Calculated properties

Formula	Space group	System	lab value	Functional	Volume [Å³ per atom]
K2TeI6	#225	-	-	AM05	44
BaKSb	#216	-	-	PBEsol	45
CuNiPtZr	#47	-	-	PBEsol	14
Y4AsP2Se	#10	-	-	r2SCAN	24
La3SbBiAs	#15	external pressure of 1.5 GPa	-	r2SCAN+SOC	33
Au3In	Pmmn	-	volume 17.98 Å³/atom (diffraction)	r2SCAN	18
hcp Ag	#194	ε_biax = +1% in the (11-20) plane	unstrained Ag (P63/mmc): volume 17.81 Å³/atom (diffraction)	PBEsol	17
Ta2BaO6	#162	-	-	LDA	15
GeBi2Se4	R-3m	-	-	rVV10	28
HfRu2B2	I4/mmm	-	-	PBEsol	12
Cd2RuSc2	#139	-	-	TM	19
ordered Hg0.2Zn0.8S0.2Se0.8	#160	-	-	PBEsol	23